Calculated properties

r2SCAN meta-GGA run on rhombohedral InBAsP (R3m, rhombohedral) finished: formation energy from the elements = 0.21 eV/atom
DFT-LDA run on orthorhombic TaRuO₄ (Cmmm, orthorhombic) finished: density of states N(E) averaged over approximately EF ± 0.2 eV = 0.638 states/eV per atom
DFT (PBE) run on trigonal ordered Cd₀.₇₅Zn₀.₂₅Se (P3m1, trigonal), biaxial ε∥ = -1.5%, (0001) plane finished: hole conductivity effective mass (directional harmonic mean) = 0.213 m₀, strain energy Es = 3.178 meV/atom, mean in-plane stress σ∥ (positive = tensile) = -1.236 GPa
rSCAN run on face-centered cubic Ag finished: mean atomic volume = 17.3 Å3/atom; vs expt.: volume 17.06 Å³/atom (diffraction)
DFT (PBEsol) run on cubic ordered NaBr₀.₂₅Cl₀.₇₅ (Pm3̄m, cubic), under biaxial strain of +4.5% in the (001) plane, other dimensions fixed finished: strain energy Es = 13.49 meV/atom, mean in-plane stress σ∥ (positive = tensile) = 2.100 GPa
DFT (PBE) run on hexagonal FeI₃O₉ (P6₃, hexagonal) (remark: not the ground state) finished: a-axis length = 9.391 Å, unit-cell edge length c = 5.329 Å, ρ = 4.737 g cm⁻³, average nearest-neighbor distance = 1.891 Å; vs expt.: FeI3O9 (phase not stated): density 4.8 g/cm³ (293 K)
DFT (PBE) run on monoclinic TiSiP₂O (Cc, monoclinic) finished: computed bandgap energy = 0.00 eV
revTPSS run on tetragonal SrFeCO₂ (P4/mmm, tetragonal), -4.5% axial strain in the [001] direction finished: net magnetization = 0.33 μ_B/atom
PET-OMat-S (machine-learned potential) run on wurtzite AlP (P63mc), +1% uniaxial strain along [11-20] finished: mean atomic volume = 21.0 Å3/atom
DFT (PBE) run on trigonal PtCuAl₃ (P3m1, trigonal) finished: formation energy from the elements = -0.60 eV/atom
DFT (PBE) run on hexagonal IrCo (P6₃/mmc, hexagonal), biaxial ε∥ = +2.4%, (0001) plane (remark: not the ground state) finished: computed bandgap energy = 0.00 eV
PET-OMAD-S (machine-learned potential) run on LuAg2In (Fm-3m) finished: mean atomic volume = 19.8 Å3/atom
DFT (PBE) run on cubic BaSrZrHfO₆ (F4̄3m, cubic) finished: mean atomic volume = 14.7 Å3/atom
DFT-LDA run on orthorhombic ordered Cd₀.₅Zn₀.₅O (Cmmm, orthorhombic) finished: formation energy from the elements = -1.32 eV/atom
DFT (PBE) run on tetragonal Pb₂TiSnO₆ (P4mm, tetragonal) finished: hole conductivity effective mass (directional harmonic mean) = 0.545 m₀
DFT (PBEsol) run on trigonal TaVCN (P3m1, trigonal) finished: elastic constant C13 = 132.0 GPa, elastic constant C33 = 833.9 GPa, elastic constant C44 = 163.7 GPa
DFT (PBEsol) run on orthorhombic ZrNiSi₂ (Pmn2₁, orthorhombic), biaxial ε∥ = -0.5%, (010) plane finished: density of states N(E) averaged over approximately EF ± 0.2 eV = 0.296 states/eV per atom, strain energy Es = 0.583 meV/atom, mean in-plane stress σ∥ (positive = tensile) = -1.371 GPa
r2SCAN meta-GGA run on epsilon-Ag₂V₄O₁₁ finished: net magnetization = 0.00 μ_B/atom
Tersoff (force field) run on SiGe (Pmma), +5.4% shear strain between [010] and [100] (remark: without LO-TO splitting) finished: highest optical phonon frequency at Γ = 511 cm-1; vs expt.: Si0.5Ge0.5 (diamond-type random alloy, Fd-3m): highest zone-centre phonon 490 cm⁻¹ (film, 300 K, Raman scattering)
MACE-MPA-0 (machine-learned potential) run on CsCl-type RuAl, biaxial ε∥ = -2.4%, (001) plane finished: mean atomic volume = 13.2 Å3/atom; vs expt.: unstrained RuAl (Pm-3m): volume 13.39 Å³/atom (diffraction)
r2SCAN meta-GGA run on hexagonal SiO₂ (P6₂22, hexagonal) finished: computed bandgap energy = 6.14 eV; vs expt.: SiO2 (quartz, P3121): band gap 9.0 eV (approximate)
HSE06@PBE run on trigonal ordered MoS₁.₅Se₀.₅ (P3m1, trigonal) finished: computed bandgap energy = 1.18 eV; vs expt.: MoS1.5Se0.5 (alloy, P63/mmc): optical gap 1.79 eV (1 layer, photoluminescence)
DFT (PBE) run on CuAu-ordered Ga₀.₅Al₀.₅N (P4̄m2, tetragonal), biaxial ε∥ = -2%, (001) plane finished: strain energy Es = 7.810 meV/atom, mean in-plane stress σ∥ (positive = tensile) = -5.652 GPa
PBEsol+D3(BJ) run on HgZnSSe (P3m1), +1.6% biaxial strain in the (0001) plane, other dimensions held finished: computed bandgap energy = 0.00 eV
DFT (PBE) run on akimotoite (MgSiO3) (R-3), -3% biaxial strain in the (0001) plane finished: mean atomic volume = 8.7 Å3/atom; vs expt.: unstrained MgSiO3 (R-3): volume 8.75 Å³/atom (diffraction)
r2SCAN meta-GGA run on B2 YZn (Pm3̄m, cubic) finished: bulk modulus B0 = 66 GPa; vs expt.: bulk modulus 62 GPa
HSE06@PBE run on orthorhombic Sn₂CO₆ (C222, orthorhombic) finished: computed minimum direct band gap = 3.452 eV
HSE06@PBE run on tetragonal Mg₂SiO₄ (I4/mmm, tetragonal) finished: computed bandgap energy = 5.24 eV; vs expt.: Mg2SiO4 (forsterite, Pnma): band gap 8.4 eV (single crystal)
PET-OMat-S (machine-learned potential) run on rhombohedral ScInGa₂O₆ (R3, rhombohedral), +4.5% shear deformation between [11̄00] and [112̄0] finished: strain energy Es = 5.348 meV/atom, shearing stress (τ) = 3.377 GPa
DFT (PBE) run on ErFeNiSn3 (I4/mmm) finished: formation energy from the elements = -0.22 eV/atom
PET-MAD-S 1.6 (machine-learned potential) run on Hf2Mo2C3 (R3m), +2% biaxial strain in the (11-20) plane finished: mean atomic volume = 12.9 Å3/atom
DFT (PBEsol) run on tetragonal ordered Sc₀.₆Ga₀.₄N (I4/mmm, tetragonal), biaxial ε∥ = +2%, (100) plane finished: strain energy Es = 12.07 meV/atom, mean in-plane stress σ∥ (positive = tensile) = 9.112 GPa